First-principles data

With r2SCAN+D4, we obtain for NSF in No. 8 a calculated Eg (direct) of 2.76 eV.

Calculations on KGdSiS4 in P21 with DFT (r2SCAN) (remark: the magnetic order is undecided) yield a maximum local magnetic moment of 6.98 μB, a Js of 0.00 T and a magnetic energy difference ΔE = E_other − EFM (lowest-energy other order) of 0.0 meV per magnetic atom.

With PBEsol+DMFT at 600 K with no U on the anions, we obtain for FeI2 in No. 164 (double counting: following, kelvin: 600) a minimum of the magnetic-ion character at the VBM and at the CBM (DMFT, 0 if gapless or if the gap is set by a wide band) of 70 %.

With DFT (PBE), we obtain for Dy3MgRh3 in No. 148 a ΔHf of -0.69 eV atom⁻¹.

Calculations on TbCuAs2 in No. 129 with DFT (r2SCAN) yield an atomic volume of 18.7 Å3/atom. When it is measured, the volume is 18.83 Å³/atom (293 K, diffraction).

With DFT (r2SCAN), we obtain for KCuHfTe3 in No. 11 an atomic volume of 30.3 Å3/atom.

Calculations on K2Se2S in No. 36 with DFT (r2SCAN) yield an atomic volume of 30.3 Å3/atom.

With HSEsol, we obtain for NaAgSnSe2 in Pmn21 an atomic volume of 23.4 Å3/atom.

With DFT (PBE), we obtain for TiPt2 in No. 181 an atomic volume of 15.8 Å3/atom.

Calculations on Ag2Mn3Cl8 in No. 12 with r2SCAN+U+rVV10 yield a ρ of 3.74 g cm⁻³ and a ΔE vs. competing phases of 36 meV per atom.

With hybrid DFT (HSE06), we obtain for Cs3Tl2Cl5 in No. 87 a calculated band gap Eg of 5.07 eV.

With r2SCAN+U, we obtain for FeHF3(HF2) in Cc a ρ of 2.51 g cm⁻³ and a ΔE vs. competing phases of 45 meV per atom.